Calculations on a Si_Hf center in HfO2 (hafnium oxide) (P4_2/nmc) (1 in 8) with DFT-PBEsol yield a computed width of the largest electronic gap close to E_F of 4.231 eV and a computed occupied-unoccupied gap of 4.231 eV. Measurements on undoped HfO2 (phase not stated) find a band gap of 5.9 eV.

With DFT-PBEsol, we obtain for a thin (0001)-oriented layer of Ga (gallium) (about 12 Å thick, with In for the outermost Ga) (remark: doubtful) an electronic DOS in a window of about ±0.2 eV centered on the Fermi energy of 0.562 states/eV per atom.

Calculations on ordered Ti0.5Zr0.5O2 (P4/nbm) with MACE-MPA-0 (machine-learned potential) yield a heat of formation of -3.31 eV/atom. In experiments on ZrTiO4 (Pbcn), the formation enthalpy is -2024.1 kJ/mol (298 K).

With HSE06@PBE, we obtain for a neutral N_Ga center in hexagonal gallium nitride (36-atom cell) a computed width of the largest electronic gap close to E_F of 2.002 eV and a computed occupied-unoccupied gap of 2.002 eV. In experiments on undoped GaN (P63mc), the band gap is 3.4 eV (bulk).

Calculations on the (010) surface of ordered W0.5Mo0.5 (Cmmm) (6.7 Å film) with DFT-PBE yield a specific surface energy of 3.11 J/m^2.

With SevenNet-0 (machine-learned potential), we obtain for a F_O center (2-fold site) in BiSi2NbO8 (I-4m2) (1 in 24) a substitutional energy of -0.68 eV.

With DFT-PBE, we obtain for α-copper indium diselenide a cell volume per atom of 25.4 Å³/atom. Experiment gives it a volume of 24.30 Å³/atom (293 K, diffraction).

Calculations on the (100) surface of FeAsS (iron arsenic sulfide) (P2_1/c) (15.6 Å film) with DFT-PBE (remark: doubtful: it includes the strain energy of another functional's geometry) yield a specific surface energy of 1.07 J/m^2.